With AM05, we obtain for PtCrO2 (C2/m) a magnetic moment of 0.00 μB per atom.
With PBE, we obtain for WO2Te (P4/mmm) a cell volume per atom of 20.0 A^3/atom.
Calculations on ordered Hf0.25Ti0.75O2 (C2/m, no. 12) with HSE06 yield a calculated smallest direct gap of 3.430 eV.
With PET-OMat-S (machine-learned potential), we obtain for a two-dimensional crystal of SnW2S3Se3 a formation energy of -0.27 eV atom⁻¹.
Calculations on MgPb4S3Se2 (Cm, no. 8) with r²SCAN yield a formation energy of -0.83 eV atom⁻¹.
Calculations on α-beryllium dibromide with HSE06@PBE yield a calculated band-gap energy of 6.52 eV.
With PBEsol, we obtain for the Li-Hf-Zr compound LiHfZr2 (Pmm2, no. 25) (uniaxial strain ε = +1.5% along [001]) a calculated band-gap energy of 0.00 eV.
Calculations on CdS (F-43m) (on the lattice of CdSe) with r²SCAN yield an average nearest-neighbor distance ⟨d_NN⟩ of 2.653 Å and a mean bond length between the S site and its 4 nearest neighbours of 2.653 Å.
With r²SCAN, we obtain for ordered Hf0.8Zr0.2N (I4/m, no. 87) (+1.6% isotropic strain within the (001) plane) a near-Fermi-level density of states (DOS, window half-width ≈ 0.2 eV) of 0.309 states/eV per atom and an average of the two in-plane principal stresses (tension taken as positive) of 9.828 GPa.
Calculations on Hg2Zn2S3Se (P3m1) with r²SCAN yield a formation energy of -0.55 eV atom⁻¹.
Calculations on hcp cobalt metal (-1.6% isotropic strain within the (0001) plane) with PW91 yield a cell volume per atom of 10.5 A^3/atom. Experimentally, unstrained Co (P63/mmc) has a volume of 11.07 Å³/atom (diffraction).
Calculations on trigonal tellurium (+0.5% isotropic strain within the (0001) plane) with PBEsol yield a lowest ω_opt(Γ) (< 0 if imaginary) of 82.67 cm^-1.
Calculations on SrAsNO2 (P4/mmm, no. 123) with MACE-MPA-0 (machine-learned potential) yield an elastic Debye temperature θ_D of 608.5 K.
Calculations on the Ir-Rh-Sn compound IrRh2Sn (I4/mmm, no. 139) (uniaxial strain ε = +3.6% along [001]) with PBEsol yield a near-Fermi-level density of states (DOS, window half-width ≈ 0.2 eV) of 1.194 states/eV per atom, an average v_F of 2.227 10⁵ m/s, a total energy per atom referenced to zero strain of 13.73 meV atom⁻¹ and an applied uniaxial stress (σ > 0 for tension) of 8.313 GPa.
With PBE+D3(BJ), we obtain for NbSnS2Se2 (P-6m2, no. 187) (P = 6 GPa) a lattice parameter along the a axis of 3.429 Å, a length of lattice vector c of 11.39 Å, a density of 6.208 g/cm3 and an average nearest-neighbor distance ⟨d_NN⟩ of 2.570 Å.
Calculations on NaCl-type barium monosulfide with r²SCAN yield a m.p. of 2269 K. Experiment gives BaS (Fm-3m) a melting point of 2500 K (CRC Handbook value).